{"formula": "polar orthorhombic zirconium dioxide(110) surface", "case": "3.6 Å thick film", "lab value": "ZrO2 (phase not stated): band gap 5.8 eV (gate oxide)", "xc": "HSEsol", "computed bandgap energy [eV]": 4.93}
{"formula": "HfTi3Bi2P2(11-20) surface", "sg": "P3m1", "case": "3.7 Å thick film", "xc": "HSE06 hybrid DFT", "computed bandgap energy [eV]": 0.00}
{"formula": "MgTiIrAl(110) surface", "sg": "F-43m", "case": "4.4 Å thick film", "xc": "HSE12", "computed bandgap energy [eV]": 0.51}
{"formula": "AgSi2P3", "sg": "Cm", "xc": "r²SCANh", "remark": "doubtful", "computed bandgap energy [eV]": 0.51}
{"formula": "Au4Al(001) surface", "sg": "P213", "case": "10.4 Å thick film", "lab value": "bulk Au4Al (P213): band gap 0 eV (a metal, no gap)", "xc": "HSE06 hybrid DFT", "computed bandgap energy [eV]": 0.00}
{"formula": "YAu2In", "case": "(11-20)-oriented slab, ~9 Å thick, indexed on the ordered crystal's axes, outermost Au replaced by Pt", "xc": "r2SCAN meta-GGA", "computed bandgap energy [eV]": 0.00}
{"formula": "BaAgSbSe3(010) surface", "sg": "P21/m", "case": "6.3 Å thick film", "xc": "HISS+SOC", "computed bandgap energy [eV]": 1.34}
{"formula": "TiCu2Al", "sg": "P63/mmc", "xc": "DFT-LDA", "computed bandgap energy [eV]": 0.00}
{"formula": "WMo2O6", "sg": "P42/mnm", "xc": "HSE03", "computed bandgap energy [eV]": 0.00}
{"formula": "Cd3SbBr3", "sg": "Pm-3m", "xc": "HSE06 hybrid DFT", "computed bandgap energy [eV]": 0.00}
{"formula": "BiPO4", "sg": "Cmcm", "case": "(100) surface, 10.5 Å film", "lab value": "BiPO4 (P21/c): optical gap 3.8 eV (from a Tauc plot for an indirect gap, at an unstated temperature, by diffuse reflectance, on a powder)", "xc": "HSEsol", "computed bandgap energy [eV]": 4.61}
{"formula": "BaPd2InGe", "sg": "P4/nmm", "xc": "HSE06 hybrid DFT", "computed bandgap energy [eV]": 0.00}
{"formula": "W2Mo8Cr(001) surface", "sg": "C2/m", "case": "13.4 Å thick film", "xc": "HSE12", "computed bandgap energy [eV]": 0.00}
{"formula": "Ni2SSe3", "sg": "C2/m", "xc": "MS0", "computed bandgap energy [eV]": 0.00}
{"formula": "scandium(III) telluride(010) surface", "sg": "Immm", "case": "8.7 Å thick film", "xc": "HSE06 hybrid DFT", "computed bandgap energy [eV]": 1.41}
{"formula": "Ca2RhIn3", "sg": "P63/mmc", "case": "(10-10) surface, 15.3 Å film", "xc": "GAM", "computed bandgap energy [eV]": 0.00}
{"formula": "lanthanum antimonide", "case": "(110)-oriented slab, roughly 15 Å in thickness, outermost La sites occupied by Lu", "xc": "HSE03", "computed bandgap energy [eV]": 0.00}
{"formula": "Co3CuAl4(110) surface", "sg": "P2/m", "case": "9.2 Å thick film", "xc": "HSE06 hybrid DFT", "computed bandgap energy [eV]": 0.00}
{"formula": "Pt2Ni5(101) surface", "sg": "I4/mmm", "case": "7.9 Å thick film", "xc": "DFT-LDA", "computed bandgap energy [eV]": 0.00}
{"formula": "SrTcO3", "sg": "C2/m", "case": "(001) surface, 8.2 Å film", "xc": "HSE06 hybrid DFT", "computed bandgap energy [eV]": 0.50}
{"formula": "Cs3KAg2SbAs", "sg": "Pm", "xc": "HSE06 hybrid DFT", "computed bandgap energy [eV]": 1.61}
{"formula": "PdAl3", "sg": "Pnma", "xc": "r²SCAN+D3(BJ)", "computed bandgap energy [eV]": 0.00}
{"formula": "LaIn2ScO6", "sg": "P1", "xc": "HSE06 hybrid DFT", "computed bandgap energy [eV]": 3.84}
{"formula": "Pt2CuZn(100) surface", "sg": "I4/mmm", "case": "4.0 Å thick film", "xc": "HSE06 hybrid DFT", "computed bandgap energy [eV]": 0.00}